DFT results

Within r²SCAN, GaV4SiC2 (space group P-6m2, no. 187) is found to have a volume of 11.5 Å³/atom.
The (0001) surface plane of W7Li5Si4N18 (space group P3m1, no. 156) was studied in r²SCAN, where its surface energy equals 0.04 J/m2.
Within the study of adsorption in HSE06+D4 (starting from r2SCAN's structures), the (001) surface of NiV2O6 (space group P2/m) (slab: large) is found to have an adsorption energy of OH by HSE06+D4 of 2.32 eV.
Within HSE, KNaCaSnO4 (space group I-4) is found to have a calculated band gap of 4.36 eV.
Within the study of doping limits (r2SCAN, against HSE06's band edges), ordered In0.25Al0.75N (space group P-43m, no. 215) is found to have a p-type doping limit above the valence-band top of 0.50 eV, a n-type doping limit below the conduction-band bottom of -0.69 eV and a higher doping limit of 0.50 eV.
Within the study of a defect (r2SCAN+rVV10, against HSE06's band edges), an interstitial H atom (H_{i}) in Mg2Sb4SiI8 (space group P3m1, no. 156) is found to have a defect's formation energy in mid-gap, under the growth that favours it of 1.26 eV.
PtNi3 (space group P2/m, no. 10) was studied in r²SCAN, where its calculated band gap equals 0.00 eV.
Within optB86b-vdW, Na2MgSbBr (space group P-3m1) is found to have a volume of 28.3 Å³/atom.
Cd27Be6Ga2S35 (space group P1) was studied in r2SCANh, where its calculated band gap with spin-orbit coupling equals 1.09 eV and its energy above competing phases equals 51 meV/atom.
AlTa3N4 (space group P63/mmc) was studied in GGA-PBEsol, where its net magnetic moment equals 0.00 μB/atom.
Within r2SCAN+U, VSc2O5 (space group P21/m, no. 11) is found to have a density of 3.69 g/cm³ and an energy above competing phases of 47 meV/atom.
Within r²SCAN, Ni2YSi2 (space group I4/mmm, no. 139) is found to have a volume of 14.8 Å³/atom. Experiment gives it a volume of 14.97 Å³/atom (diffraction).
stannite SnZnAg2Te4 was studied in r2SCAN+rVV10, where its formation energy equals -0.22 eV/atom.
Ca2Ag2InV3O12 (space group Cc) was studied in HSE, where its calculated band gap equals 3.76 eV.
Within r2SCAN+rVV10, BiZn7O3F13 (space group P-1) is found to have a net magnetic moment of 0.00 μB/atom.
The (001) surface plane of AuMo2Ti (space group P42/mmc, no. 131) was studied in r²SCAN, where its adsorption energy of whole H2O in r2SCAN equals -1.09 eV.
Within the study of a defect in HSE06 (with r2SCAN+rVV10's lattice and size correction), an interstitial H atom (H_{i}) in PdK2Te2 (space group Immm, no. 71) is found to have a defect's donor level by HSE06, below the conduction-band bottom of 0.46 eV, a defect's acceptor level by HSE06, above the valence-band top of 0.53 eV, a defect's deepest level by HSE06, from the nearer band edge of 0.45 eV and a formation energy of interstitial H⁺ at the valence-band top, from H2 gas, by HSE06 of 1.39 eV.
Within HSE, Al2HgTeSe3 (space group P1, no. 1) is found to have a calculated band gap of 2.18 eV.
ZnNa2Si2P4 (space group P-4m2, no. 115) was studied in r2SCAN+rVV10, where its density equals 2.86 g/cm³, its energy above competing phases equals 120 meV/atom and its cohesive energy equals 3.44 eV/atom.
Within r²SCAN, the (210) surface plane of AlRh2Li (space group Fm-3m, no. 225) is found to have a surface energy of 2.04 J/m2.
Within GGA-PBEsol, the (001) surface plane of GaIr3Ti2 (space group C2/m, no. 12) is found to have a work function of 4.86 eV.
V3Ge5As (space group C2, no. 5) was studied in r²SCAN, where its formation energy equals -0.12 eV/atom.
The neutral Ca vacancy (V_{Ca}) in RhCaAs (space group Pnma, no. 62) was studied in r²SCAN, where its change of the net moment by a vacancy equals 0.00 μB.
Within r2SCAN+U, V3CuY4O16 (space group C222, no. 21) is found to have a volume of 13.4 Å³/atom.